Simulation summary

| Compound | Symmetry | Case | experiment | Theory | Remark | Result |
|---|---|---|---|---|---|---|
| Hf3Pt intermetallic | P63/mmc, #194 | - | - | PBE | - | DOS near EF (about ±0.2 eV) 1.038 states/eV per atom |
| KScTi2O6 (potassium scandium titanium oxide) | I-42m, #121 | - | - | PBEsol | - | direction-averaged hole mass mh (harmonic mean) 1.031 m₀ |
| Mg3PAs | Pmm2 | -1.5% biaxial strain in the (010) plane | - | PBEsol | - | first-shell As bond distance (max.) 2.693 Å; ε⊥ (normal to the (010) plane) 0.829 % |
| Sn3CuO4 (tin copper oxide) | P4mm, #99 | (100)-plane biaxial strain: -0.8% | - | PBE+D3(BJ) | - | DOS near EF (about ±0.2 eV) 0.218 states/eV per atom; spin polarisation in the vicinity of the Fermi level -0.97 %; highest spin moment of any atom 0.450 μ_B; strain energy 0.974 meV/atom; half-trace of the in-plane stress tensor (compression negative) -0.903 GPa |
| Ga5AlAs6 (gallium aluminum arsenide) | R3, #146 | (0001)-plane biaxial strain: +1.2% | - | HSE06 | - | calculated direct band gap 1.011 eV |
| MgZn5STe5 | P3m1, #156 | - | - | PBEsol | - | mean atomic volume 27.2 A^3/atom |
| zinc germanium dinitride (ZnGeN2) | P3m1, #156 | - | - | MACE-MPA-0 (machine-learned potential) | - | lowest ω_opt(Γ) (< 0 if imaginary) 127.5 cm⁻¹ |
| MnNi3 intermetallic | P-6m2, #187 | - | MnNi3 (Pm-3m): volume = 11.60 Å³/atom (diffraction) | SevenNet-0 (machine-learned potential) | - | mean atomic volume 10.7 A^3/atom |
| TiMoN2 (titanium molybdenum nitride) | P-3m1, #164 | - | - | rev-vdW-DF2 | doubtful | DOS near EF (about ±0.2 eV) 0.279 states/eV per atom |
| Bi2RuAlO6 | P4/mmm | - | - | r2SCAN | - | DOS near EF (about ±0.2 eV) 0.236 states/eV per atom |
| SnSi2O6 | C2, #5 | (001)-plane biaxial strain: -2.25% | - | PBE | - | electron effective mass 0.62 m₀ |
| LaBiAl2O6 (lanthanum bismuth aluminum oxide) | R32, #155 | (0001)-plane biaxial strain: +0.75% | - | PBE | - | calculated E_gap 2.65 eV |
| HfTiW2Si4 | Pm | - | - | LAK | - | calculated E_gap 0.00 eV |
| ordered CdS0.25Se0.25Te0.5 | Pm, #6 | 0.5 GPa | - | PBEsol | - | mean atomic volume 30.5 A^3/atom |
| Rb2InGaSe4 | I-42m | - | - | MACE-MPA-0 (machine-learned potential) | - | elastic modulus C44 6.61 GPa; isotropic Poisson ratio (VRH) 0.263; speed of sound (longitudinal, polycrystalline) 2.699 km/s; isotropic aggregate VS 1.530 km/s; Debye temperature derived from elastic moduli 160.1 K |
| CoAl2 | P-3m1 | - | - | PBEsol | - | lowest ω_opt(Γ) (< 0 if imaginary) 173.8 cm⁻¹ |